{"compound": "post-perovskite magnesium metagermanate", "method": "HSE06+BSE", "refractive index at 589 nm with excitons": 1.927, "lab value": "MgGeO3 (phase not stated): refractive index 1.741 (at 589 nm, least principal value)"}
{"compound": "GaAl₃N₄", "space_group": "C2/m", "method": "HSE06+BSE", "refractive index at 589 nm with excitons": 2.424}
{"compound": "aluminum monoselenide", "space_group": "R-3m", "method": "G0W0+BSE", "refractive index at 589 nm with excitons": 2.600}
{"compound": "strontium zirconate", "space_group": "R3c", "method": "HSE06+BSE", "refractive index at 589 nm with excitons": 2.179}
{"compound": "ScInAl₂N₄", "space_group": "Cm", "method": "HSE06+BSE", "refractive index at 589 nm with excitons": 2.628}
{"compound": "K2NiF4-type Ba₂ZrO₄", "method": "HSE06+BSE", "refractive index at 589 nm with excitons": 2.171}
{"compound": "AgAuICl", "space_group": "Cm", "method": "G0W0+BSE", "refractive index at 589 nm with excitons": 2.198}
{"compound": "magnesium germanium nitride", "space_group": "I-42d", "system": "at 9 GPa", "method": "HSE06+BSE", "refractive index at 589 nm with excitons": 2.269}
{"compound": "SrHOI", "space_group": "P6₃mc", "system": "at 6 GPa", "method": "HSE06+BSE", "refractive index at 589 nm with excitons": 2.069}
{"compound": "Sr₂SSe", "space_group": "R-3m", "method": "HSE06+BSE", "refractive index at 589 nm with excitons": 2.458}
{"compound": "BaSr3Ti4O12", "space_group": "P4/mmm", "method": "G0W0+BSE", "refractive index at 589 nm with excitons": 2.496}
{"compound": "zinc-blende ZnS", "space_group": "F-43m", "system": "-1% uniaxial strain along [001]", "method": "HSE06+BSE", "refractive index at 589 nm with excitons": 2.646, "lab value": "unstrained ZnS (zincblende, F-43m): refractive index 2.36 (single crystal, n0)"}
{"compound": "cubic calcium metasilicate perovskite", "space_group": "Pm-3m", "system": "uniaxial [001] strain of +1%", "method": "HSE06+BSE", "refractive index at 589 nm with excitons": 1.968, "lab value": "unstrained CaSiO3 (phase not stated): refractive index 1.62"}
{"compound": "YCd₂SbO₆", "space_group": "R3", "system": "sheared by +1.5% between the [0001] and [11-20] axes", "method": "HSE06+BSE", "refractive index at 589 nm with excitons": 2.083}
{"compound": "Ba₂TlNbO₆", "space_group": "Fm-3m", "method": "HSE06+BSE", "refractive index at 589 nm with excitons": 2.338}
{"compound": "Al₂SSe₂", "space_group": "Imm2", "method": "HSE06+BSE", "refractive index at 589 nm with excitons": 2.540}
{"compound": "NaCl-type strontium sulfide", "method": "HSE06+BSE", "refractive index at 589 nm with excitons": 2.381, "lab value": "refractive index 2.107 (B1, at 589 nm)"}
{"compound": "Y₂AlGaO₆", "space_group": "P2₁/c", "method": "HSE06+BSE", "refractive index at 589 nm with excitons": 2.059}
{"compound": "LuTlSSe", "space_group": "P-6m2", "method": "HSE06+BSE", "refractive index at 589 nm with excitons": 3.196}
{"compound": "SnGeSi₂O₈", "space_group": "Immm", "method": "HSE06+BSE", "refractive index at 589 nm with excitons": 1.895}
{"compound": "Sr₃Ga₃Ge₂SbO₁₄", "space_group": "P321", "system": "+3% (0001) biaxial strain", "method": "G0W0+BSE", "refractive index at 589 nm with excitons": 1.850}
{"compound": "wurtzite gallium nitride", "system": "uniaxial [11-20] strain of +2.4%", "method": "G0W0+BSE", "refractive index at 589 nm with excitons": 2.545, "lab value": "unstrained GaN (wurtzite, P63mc): refractive index 2.33 (visible range)"}
{"compound": "magnesium orthosilicate", "space_group": "P-3m1", "method": "HSE06+BSE", "refractive index at 589 nm with excitons": 1.751, "lab value": "Mg2SiO4 (forsterite, Pnma): refractive index 1.66 (at 589 nm)"}
{"compound": "SrGa2O4", "space_group": "C2", "method": "HSE06+BSE", "refractive index at 589 nm with excitons": 1.848}
{"compound": "ZnCd₂C₃N₆", "space_group": "C2/m", "method": "HSE06+BSE", "refractive index at 589 nm with excitons": 2.186}
{"compound": "pseudowollastonite-type strontium metasilicate", "system": "-0.8% (100) biaxial strain", "method": "HSE06+BSE", "refractive index at 589 nm with excitons": 1.696, "lab value": "unstrained SrSiO3 (C2/c): refractive index 1.637 (at 589 nm, greatest principal value, immersion method)"}
{"compound": "Ti₃GeO₈", "space_group": "Pmmm", "method": "G0W0+BSE", "refractive index at 589 nm with excitons": 2.585}
{"compound": "Y₂LuAlO₆", "space_group": "R-3", "method": "HSE06+BSE", "refractive index at 589 nm with excitons": 2.085}
{"compound": "MgCdS2", "space_group": "P-4m2", "method": "HSE06+BSE", "refractive index at 589 nm with excitons": 2.508}
{"compound": "Al₅BN₆", "space_group": "P31m", "method": "HSE06+BSE", "refractive index at 589 nm with excitons": 2.163}
{"compound": "CaGe₂O₅", "space_group": "P-1", "system": "-2% (100) biaxial strain", "method": "HSE06+BSE", "refractive index at 589 nm with excitons": 1.894}
{"compound": "β-NaFeO2-type zinc germanium nitride", "system": "+2.25% (001) biaxial strain", "method": "HSE06+BSE", "refractive index at 589 nm with excitons": 2.506, "lab value": "ZnGeN2 (Pna21): refractive index 2.34 (film, at 632.8 nm, in the basal plane, TM guided mode, assumed to be n_y)"}